DFT results

## hexagonal LiZnSb (P63mc)
HSE06 results
calculated band gap Eg: 1.01 eV

## Cs2SiI6 (Fm-3m, no. 225)
HSE06 results
calculated band gap Eg: 0.81 eV

## GaSiP (Cm, no. 8)
HSE06 results
calculated band gap Eg: 0.38 eV

## KNaO (P4/nmm, no. 129)
r2SCAN results
calculated band gap Eg: 3.03 eV

## CaPt3P (P4/nmm, no. 129)
r²SCAN+rVV10 results
calculated band gap Eg: 0.00 eV
expt.: band gap = 0 eV (antiperovskite-based tetragonal, a metal, no gap)

## Ba3N2O2(OH)4 (P-1, no. 2)
HSE06+D3 results
calculated band gap Eg: 4.62 eV

## trirutile-type MgTa2O6
HSE06 results
calculated band gap Eg: 4.46 eV
expt.: band gap = 4.28 eV (absorption edge in optical transmission)

## La3BiO4Br4 (Pmm2, no. 25)
HSE06 results
calculated band gap Eg: 4.51 eV

## Te2O3F2 (Pmn21, no. 31)
G0W0 with spin-orbit coupling results
calculated band gap Eg: 5.79 eV

## InBrF2 (C2/m, no. 12)
HSE06 results
calculated band gap Eg: 3.99 eV

## KCu2NbS4 (P2, no. 3)
HSE06 results
calculated band gap Eg: 2.78 eV

## HfTeSe (P3m1, no. 156)
r²SCAN+D4 results
calculated band gap Eg: 0.11 eV

## Bi4Ti2SnO12 (R3, no. 146)
G0W0 with spin-orbit coupling results
calculated band gap Eg: 4.13 eV

## zuktamrurite (FeP2)
r²SCAN+rVV10 results
calculated band gap Eg: 0.67 eV
expt.: band gap = 0.4 eV (C18)

## NaAgSe (Pca21, no. 29)
r2SCAN results
calculated band gap Eg: 0.95 eV

## SbTeI (P3m1)
HSE06 results
calculated band gap Eg: 1.22 eV
expt.: SbTeI (phase not stated): optical gap = 1.28 eV (in the basal plane, E perpendicular to c)